Simulation summary

At the r2SCAN meta-GGA level, YCoH6 (No. 166) shows an electron effective mass m* of 0.68 m₀.
At the r2SCAN meta-GGA level, LaCo2B2 (I4/mmm) (-2% biaxial strain in the (001) plane) shows a computed band gap E_g of 0.00 eV. Experiment gives unstrained LaCo2B2 (I4/mmm) a band gap of 0 eV (metallic, no gap).
At the r2SCAN meta-GGA level, SrBiPO6 (P312) (on the lattice of BaBiPO6) shows a nearest-neighbor distance averaged over all atoms of 1.890 Å and an average Sr-site bond length (6 nearest neighbors) of 2.672 Å.
At the r2SCAN meta-GGA level, ZrTiNi (No. 129) (lattice fixed to that of ZrTiPd) (remark: without LO-TO splitting) shows an ω_max(Γ) of 259 cm^-1.
According to r²SCAN+rVV10+SOC, ZrSi2-type hafnium disilicide ((010) biaxial strain, ε = +1.5%) has a N(E) within ~0.2 eV of E_F of 0.229 states/eV per atom, a strain energy of 6.902 meV/atom and a mean biaxial stress (tension positive) of 4.566 GPa.
According to DFT (PBEsol), MgZnGe2As4 (No. 7) (remark: without LO-TO splitting) has an ω_max(Γ) of 301 cm^-1.
At the r²SCAN+D3(BJ) level, AgInP2Se5S (No. 1) (remark: doubtful) shows a m_h* (harmonic average over directions) of 0.875 m₀.
According to r2SCAN meta-GGA, Sr2Au3Si (No. 25) has a V/N of 24.8 Å3/atom.
According to WC, TaHfWMo (No. 216) has a N(E) within ~0.2 eV of E_F of 1.160 states/eV per atom and a ⟨v_F⟩ of 5.511 10⁵ m/s.
At the r2SCAN meta-GGA level, PdIn2 (I4/mcm) (remark: without LO-TO splitting) shows an ω_max(Γ) of 196 cm^-1.
According to N12, Ti3Mo3IrCu (No. 146) has a N(E) within ~0.2 eV of E_F of 0.786 states/eV per atom.
According to OFR2, La2Al3Si (No. 25) has a formation energy of -0.63 eV per atom.
According to HSE06 hybrid DFT, Mo2SSeTe2 (No. 6) (lattice fixed to that of Ti2SSeTe2) has a N(E) within ~0.2 eV of E_F of 0.308 states/eV per atom.
According to HSE06 hybrid DFT, Rb3WO3F3 (R3) (+3% shear strain between [1-100] and [11-20]) has a computed min. direct gap of 6.163 eV.
According to r2SCAN meta-GGA, β-beryllium nitride (remark: doubtful: two programs disagree under PBEsol) has an average lattice thermal conductivity at 300 K of 24.65 W/(m·K), a κ_ph(300 K) perpendicular to the c axis of 23.64 W/(m·K) and a mean κ_lat of the monoisotopic crystal at T = 300 K of 24.66 W/(m·K).
According to HSE12s, BaMg2Au2 (No. 139) has an incompressibility of 44 GPa.